TaNb2 in Cmcm by PET-MAD-S 1.6 (machine-learned potential) => ΔHf 0.00 eV atom⁻¹
ordered Ti₄FeZn₀.₅Cd₀.₅ in I4/mmm, -0.75% [001] uniaxial strain by PET-OMat-S (machine-learned potential) (remark: without LO-TO splitting) => maximum zone-center phonon frequency (no LO-TO splitting) 331 cm-1
In₄CdAs₄Se in R3m by r²SCAN => crystallographic density Dx 5.519 g/cm³, mean nearest-neighbour (NN) spacing 2.630 Å, a 4.321 Å, c 53.05 Å, average of the 4 shortest interatomic distances from the Cd site 2.673 Å
Zn₃Cd₄S₅Te₂ in R3m, under biaxial strain of -0.5% in the (0001) plane by r²SCAN (remark: without LO-TO splitting) => maximum zone-center phonon frequency (no LO-TO splitting) 326 cm-1
Ga4P3N in Pm-3m by MACE-MPA-0 (machine-learned potential) => ΔHf 0.14 eV atom⁻¹
Sr4Ti3O10 in I4/mmm, -1% biaxial strain in the (001) plane by TM => volume per atom 12.6 A^3/atom
MoSiGe in P3212, +0.75% biaxial strain in the (0001) plane by HISS => calculated band gap Eg 0.63 eV
ordered Ga₀.₅Al₀.₅P in R3m, 1.5 GPa by GGA-PBEsol => volume per atom 19.9 A^3/atom
ordered Mg₀.₂₅Cd₀.₇₅Se₀.₂₅Te₀.₇₅ in R3m by GAM => CBM effective mass 0.08 m0
AlB2P2Sb in P3m1 by RPA@r2SCAN => ΔHf -0.12 eV atom⁻¹
Ru₅Nb in P6̄2m by WC => near-Fermi-level density of states (DOS, window half-width ≈ 0.2 eV) 1.002 states/eV per atom
Ga₂IrSc in Cmcm, +1.5% [010] uniaxial strain by GGA-PBEsol => volume per atom 16.5 A^3/atom
CsRbLa2O4 in P-6m2 by r2SCAN+D3(BJ) => ΔHf -2.86 eV atom⁻¹
Mg3RhCu2 in P-3m1 by r²SCAN => calculated band gap Eg 0.00 eV
BeCd3Se4 in P-43m by r²SCAN => directionally averaged lattice thermal conductivity κL at 300 K 5.745 W/mK, isotopically pure lattice thermal conductivity κ_pure at 300 K, averaged over x, y and z 5.929 W/mK
Ni2GaSi in P63/mmc by vdW-DF2 => volume per atom 13.8 A^3/atom
Rh2CuInB in P4/mmm by r2SCAN+rVV10 => near-Fermi-level density of states (DOS, window half-width ≈ 0.2 eV) 0.242 states/eV per atom
ordered Cd₀.₇₅Zn₀.₂₅S₀.₅Te₀.₅ in R3m by rMS-RPBEl (remark: doubtful: it includes the strain energy of another functional's geometry) => ΔHf -0.48 eV atom⁻¹
Al₂In₂NP₃ in Amm2 by MACE-MPA-0+D3(BJ) (machine-learned potential) => softest optical mode frequency at q = 0 (negative if unstable) 56.50 cm-1
IrScMgSi in F4̄3m by GGA-PBEsol => softest optical mode frequency at q = 0 (negative if unstable) 150.7 cm-1
BaMgO2 in P4/nmm, at 12 GPa by GGA-PBEsol (remark: without LO-TO splitting) => maximum zone-center phonon frequency (no LO-TO splitting) 639 cm-1
Pt₆YSb in P4/mmm by MACE-MPA-0 (machine-learned potential) => softest optical mode frequency at q = 0 (negative if unstable) 62.65 cm-1
Bi₂Mg₄AsPO₁₂ in Amm2, 6 GPa by r²SCAN => calculated band gap Eg 4.28 eV
strontium carbide-II by PET-OMat-S (machine-learned potential) => volume per atom 19.5 A^3/atom; vs observed: volume = 19.25 Å³/atom (diffraction)
In3Ga3As2Sb4 in Pmm2 by HSE (remark: doubtful: the gap is so narrow that the bands may be inverted) => reciprocal of the direction-averaged inverse hole effective mass 0.044 m0
KHgSb in P63/mmc by r²SCAN => crystallographic density Dx 5.772 g/cm³, mean nearest-neighbour (NN) spacing 3.127 Å, a 4.839 Å, c 10.26 Å, average of the 3 shortest interatomic distances from the Hg site 2.794 Å; vs observed: a = 4.78, c = 10.22 Å (powder diffraction)
NiPtCo₄ in P6/mmm, 6 GPa by EAM (force field) => volume per atom 11.2 A^3/atom
Ge₂TiF₈ in C2/m by r2SCAN+rVV10 (remark: without LO-TO splitting) => maximum zone-center phonon frequency (no LO-TO splitting) 600 cm-1
NbTiHfN₃ in I4mm by DFT-LDA => near-Fermi-level density of states (DOS, window half-width ≈ 0.2 eV) 0.336 states/eV per atom
Ag₂RhMg₃ in P4/mmm by PET-OMAD-S (machine-learned potential) => ΔHf -0.32 eV atom⁻¹
AlB2-type calcium disilicide by SevenNet-0 (machine-learned potential) (remark: without LO-TO splitting) => maximum zone-center phonon frequency (no LO-TO splitting) 273 cm-1; vs observed: CaSi2 (layered Zintl phase, R-3m): highest zone-centre phonon = 415 cm⁻¹ (powder, Raman spectroscopy)
AlCa₂N₄ in I4/mmm, in the unit cell of Ca₂AlO₄ by r²SCAN => mean nearest-neighbour (NN) spacing 1.992 Å, average first-shell bond length around the N site 1.866 Å